compound; symmetry; case; theory; remark; vacuum work function [eV]; experiment
GaCu2La2(101); P4/mbm; 5.2 Å film; HSE06; -; 2.54; -
La2Pd6P; R-3m; (0001) surface, 22.6 Å film; HSE06; -; 4.14; -
Hf2V3Fe; P63/mmc; (10-10) surface, 4.4 Å film; r2SCAN; -; 3.59; -
Ga2Ag2MgSr; -; (10-10)-oriented film, about 12 Å thick; PBEsol+D3(BJ); -; 4.21; -
Sn5As4P; I4/mmm; (001) surface, 14.2 Å film; r2SCAN; doubtful; 4.24; -
ZnPdIrCa2(100); Imm2; 8.3 Å film; optB88-vdW; -; 2.75; -
Ba2CaAu; R3m; (11-20) surface, 6.7 Å film; r2SCAN+SOC; -; 2.47; -
AlNiCoRu; -; (100)-oriented film, about 7 Å thick; HSE06; doubtful; 4.46; -
Ga2MoNb2(100); P4/mbm; 10.1 Å film; MVS; -; 4.33; -
AgF; P63/mmc; (10-10) surface, 13.2 Å film; vdW-DF3-opt1; -; 5.54; -
TaTi3C2N2(11-20); R-3m; 4.6 Å film; r2SCAN; -; 3.69; -
CsCl-type thorium monoantimonide(110); -; 10.8 Å film; r2SCAN+SOC; -; 3.53; -
Ga3FeLa3Ge2(10-10); P-62m; 6.2 Å film; r2SCAN; -; 3.28; -
Fe2USi2(100); I4/mmm; 3.9 Å film; PBEsol; -; 4.40; -
Ir2ZrCa(110); P4/mmm; 6.8 Å film; r2SCAN+SOC; -; 3.77; -
AgTeI(010); C2/m; 6.3 Å film; r2SCAN; -; 5.48; -
Zr2HfSe3Te3; -; atomically thin sheet; r2SCAN+SOC; -; 5.02; -
Ti2Ba3O6(101); I4/mmm; 11.7 Å film; r2SCAN; -; 1.96; -
In5As2Sb3(11-20); R-3m; 8.2 Å film; LDA; -; 4.66; -
La4Pd2Ag5; P2/m; (100) surface, 14.8 Å film; r2SCAN+SOC; -; 3.50; -
NiSn2; Pnma; (010) surface, 4.0 Å film; HSE06; -; 4.58; -
iron disilicide (FeSi2); P4/mmm; (001)-oriented surface, 5.1 Å film; TM; -; 5.25; FeSi2 (Cmce): work function = 4.7 eV (film, ultraviolet photoelectron spectroscopy)
NiTi2As(010); P21/m; 3.6 Å film; LDA; -; 3.90; -
CuIrRu(100); P4/nmm; 10.7 Å film; HSE06; -; 4.55; -
In2Co(010); Fddd; 9.4 Å film; r2SCAN; doubtful; 4.02; -
La4CaN4(001); I4/m; 7.9 Å film; AM05; -; 1.03; -
InAg2Y(110); Fm-3m; 7.3 Å film; HSE06; -; 3.78; -
NbW2Mo8; C2/m; (100) surface, 11.2 Å film; r2SCAN+SOC; -; 3.95; -
AlAgZr(11-20); P-6m2; 4.5 Å film; LDA; -; 4.09; -
PtTa2Se6; -; neutral Se vacancy (site 1 of 3) in a sheet, 27-atom cell; PBEsol; doubtful; 4.99; -
Pt2Ti(010); Immm; 9.4 Å film; PBEsol; -; 4.60; -
AlK2F6; -; (10-10)-oriented film, about 10 Å thick (on the ordered crystal's own axes), with Rb for the outermost K; HSE06; -; 8.13; -